Formula	Space group	System	measured	Method	Result
Ac2MnSiO6	Fm-3m	-	-	r2SCAN meta-GGA	formation energy -3.18 eV/atom
Fe<sub>3</sub>Na<sub>7</sub>O<sub>4</sub>S<sub>4</sub>	P-4	-	-	r2SCAN meta-GGA	formation energy -1.40 eV/atom
PdHg<sub>2</sub>Rb<sub>2</sub>Br<sub>8</sub>	C2/m	-	-	DFT (PBE)	density 4.61 g/cm³; energy above competing phases 1 meV/atom; cohesive energy 2.15 eV/atom
Mo<sub>2</sub>RbBr<sub>4</sub>Cl<sub>3</sub>	C2	-	-	r2SCAN+rVV10	net magnetic moment 0.60 μB/atom
BeSc<sub>2</sub>C<sub>2</sub>	I4/mmm	-	-	DFT (PBE)	volume 12.7 Å³/atom
AlMgSc<sub>2</sub>	Fm-3m	pH: 7	-	a Pourbaix diagram (r2SCAN, with tabulated energies of ions and oxides)	driving force to decompose in water at pH 7 and 0 V 4.77 eV per atom; share of its atoms other than O and H that dissolve or leave as gas at pH 7 and 0 V 25 %; volume of the solids with oxygen that it turns into at pH 7 and 0 V, over its own 1.3
Ag<sub>3</sub>Cs<sub>3</sub>P<sub>2</sub>	R-3m	-	-	r2SCAN meta-GGA	formation energy -0.41 eV/atom
Au<sub>3</sub>FeCl<sub>6</sub>	P-31m	double counting: fixed, kelvin: 600	-	PBEsol+DMFT at 600 K with a fixed double counting, paramagnetic	paramagnet's largest lasting local moment along one axis by DMFT 3.6 μB; largest instantaneous local moment along one axis by DMFT 3.65 μB
Bi<sub>3</sub>In<sub>4</sub>Hg<sub>2</sub>	R-3m	-	-	r2SCAN meta-GGA	volume 28.5 Å³/atom
BiSb	Pnma	-	-	r2SCAN+D4	formation energy 0.03 eV/atom
Mn<sub>2</sub>Ti<sub>3</sub>	I4/mmm	-	-	r2SCAN meta-GGA	largest atomic moment 1.33 μB; magnetisation 0.05 T; size of the spin polarisation at Fermi level 81 %
Ba4CaPtIn2	Fmmm	-	-	r2SCAN meta-GGA	net magnetic moment 0.12 μB/atom
CsXeF<sub>3</sub>	P6<sub>3</sub>/mmc	-	-	r2SCANh	formation energy -1.40 eV/atom
PdCsFrBr<sub>4</sub>	C2/m	-	-	r2SCAN+rVV10	formation energy -1.37 eV/atom
V<sub>2</sub>O<sub>2</sub>BrCl	R3	-	-	DFT (PBE)	formation energy -1.60 eV/atom
beta-tungsten monoboride	Cmcm	-	WB (I41/amd): bulk modulus = 381 GPa (powder, radial X-ray diffraction in a diamond anvil cell to 36 GPa)	r2SCAN meta-GGA	bulk modulus 361 GPa